{"compound": "HfIn2", "space_group": "Cmmm", "system": "(010) surface, 13.5 Å film", "method": "r2SCAN+SOC", "density of states within about 0.2 eV of the Fermi level [states/eV per atom]": 0.357}
{"compound": "ScCuB", "space_group": "Cmcm", "system": "(100) surface, 5.1 Å film", "method": "PBEsol", "remark": "doubtful", "density of states within about 0.2 eV of the Fermi level [states/eV per atom]": 0.602}
{"compound": "Au3YCa2", "space_group": "Cmmm", "system": "(010)-oriented surface, 15.2 Å thick film", "method": "v2-sregTM", "density of states within about 0.2 eV of the Fermi level [states/eV per atom]": 0.675}
{"compound": "CsRb3Au4", "space_group": "R-3m", "system": "(11-20) surface, 11.5 Å film", "method": "optPBE-vdW", "remark": "doubtful: it includes the strain energy of another functional's geometry", "surface energy [J/m²]": 0.3}
{"compound": "Sn2ZnNi4Y", "space_group": "R-3m", "method": "PBEsol", "remark": "without LO-TO splitting", "highest zone-center phonon frequency [cm⁻¹]": 252}
{"compound": "Ni2Cu3Ag3Al2", "space_group": "Pm", "method": "LDA", "remark": "doubtful: it includes the strain energy of another functional's geometry", "energy of mixing from NiCu3Al and NiAg3Al in the R3m structure [meV/atom]": 27.30}
{"compound": "SbSeCl", "space_group": "C2/m", "system": "atomically thin sheet, 2-layer-thick film", "method": "mTASK", "electron affinity [eV]": 4.2}
{"compound": "RhPdSe3", "space_group": "R-3", "system": "(10-10)-oriented surface, 7.3 Å thick film", "method": "HSE06", "density of states within about 0.2 eV of the Fermi level [states/eV per atom]": 0.285}
{"compound": "Sc6CN2", "space_group": "C2/m", "method": "HSE06", "calculated band gap [eV]": 0.0}
{"compound": "L21 AlPd2Ti", "system": "Mo substitutional on Ti (MoTi), site fraction 1/8", "method": "LDA", "density of states within about 0.4 eV of the Fermi level [states/eV per atom]": 0.792}
{"compound": "SnTiSrBaO6", "space_group": "F-43m", "method": "mBJ", "mean electron effective mass [electron masses]": 0.50}
{"compound": "Ga5In3P5As3", "space_group": "Pmm2", "system": "neutral vacant P site (VP) (site 1 of 5), supercell of 32 atoms", "method": "LDA", "remark": "doubtful", "net spin moment of the cell [μB]": 0.273, "largest spin moment on one atom [μB]": 0.043}
{"compound": "ScYAsTe", "space_group": "R3m", "system": "(11-20)-oriented surface, 8.0 Å thick film", "method": "optPBE-vdW", "remark": "doubtful: it includes the strain energy of another functional's geometry", "surface energy [J/m²]": 1.1}
{"compound": "Al3ZnLa3Si2", "space_group": "P-62m", "system": "(10-10)-oriented surface, 12.5 Å thick film", "method": "PBEsol", "work function [eV]": 2.5}
{"compound": "Ni4Co2TaTi", "space_group": "Pmm2", "method": "r2SCAN", "calculated band gap [eV]": 0.0}
{"compound": "NaO", "space_group": "Cmce", "experiment": "NaO (P-62m): volume = 12.48 Å³/atom (diffraction)", "method": "MACE-MPA-0 (machine-learned potential)", "volume [Å³ per atom]": 14}
{"compound": "CaBaGe", "space_group": "Pnma", "system": "(100)-oriented surface, 4.2 Å thick film", "method": "SOGGA", "remark": "doubtful: it includes the strain energy of another functional's geometry", "surface energy [J/m²]": 0.6}
{"compound": "Y5RuCu4", "system": "(110) film, about 7 Å thick, with Pd for the outermost Cu", "method": "r2SCAN", "work function [eV]": 3.4}
{"compound": "Ga2Ta3Zr", "space_group": "Fmm2", "method": "v2-sregTM", "density of states within about 0.4 eV of the Fermi level [states/eV per atom]": 0.486}
{"compound": "MgSc2Ge2", "space_group": "P4/mbm", "method": "HISS", "density of states within about 0.4 eV of the Fermi level [states/eV per atom]": 0.222}
{"compound": "OsRbCsO4", "space_group": "I-4", "system": "Ba substitutional on Rb (BaRb), site fraction 1/4", "method": "r2SCAN+D3(BJ)", "substitution energy [eV]": -1.7}
{"compound": "UAu2Al", "space_group": "Pnma", "system": "La substituting for U, 1 in 8", "method": "r2SCAN", "remark": "not the ground state", "density of states within about 0.4 eV of the Fermi level [states/eV per atom]": 0.818, "spin polarisation near the Fermi level [%]": 43.57, "net spin moment of the cell [μB]": 18.79, "largest spin moment on one atom [μB]": 2.525}
{"compound": "PdMoTi2", "space_group": "P4/mmm", "system": "Mn substitutional on Mo (MnMo), site fraction 1/8", "method": "MS-PBEl", "density of states within about 0.4 eV of the Fermi level [states/eV per atom]": 0.703}
{"compound": "CaCuZnAl", "space_group": "R3m", "method": "PBEsol", "density of states within about 0.2 eV of the Fermi level [states/eV per atom]": 0.418, "mean Fermi velocity [10⁵ m/s]": 6.782, "shear modulus (Hill average) [GPa]": 34.99, "Young's modulus (Hill average) [GPa]": 87.19, "elastic constant C11 [GPa]": 152.5, "elastic constant C12 [GPa]": 45.33}